Calculated properties

Q: What does bond-order (force field) give for ZnTe (space group F-43m) (+2% biaxial strain in the (111) plane)?
A: The volume is 28.0 Å³ per atom.
Experiment gives unstrained ZnTe (F-43m) a volume of 28.22 Å³/atom (diffraction).

Task: estimate the vdW-DF-C09 result for AuBr (space group P42/ncm).
Answer: hole mass (harmonic mean over directions) 0.718 m_e

Q: What does PBE give for RuCo2Ni2Si10 (space group R-3m, no. 166) (+2% (0001) biaxial strain)?
A: The density of states within about 0.4 eV of the Fermi level is 0.298 states/eV per atom.

Task: estimate the PBE result for NiFe (space group R-3m).
Answer: volume 11.3 Å³ per atom
When NiFe (P4/mmm) is measured, the volume is 11.49 Å³/atom (diffraction).